## orthorhombic LiTiO(PO4)
r2SCAN+U results
volume: 10.7 Å³/atom
observed: volume 10.67 Å³/atom (diffraction)

## Co3 Ga1 Zr2 in P63/mmc, No. 194
r²SCAN results
volume: 14.7 Å³/atom

## Ba1 Cr1 O7 P2 in P-1, No. 2
r2SCAN+U results
volume: 13.2 Å³/atom
observed: volume 13.11 Å³/atom (diffraction)

## Bi2 S5 Sn2 in P-3m1, No. 164
r2SCAN+rVV10 results
volume: 25.3 Å³/atom